DFT results

With DFT (PBE), we obtain for indium monoantimonide (Pmmn, orthorhombic) an average volume per atom of 29 Å³ per atom. In the lab, InSb (F-43m) shows a volume of 33.85 Å³/atom (diffraction).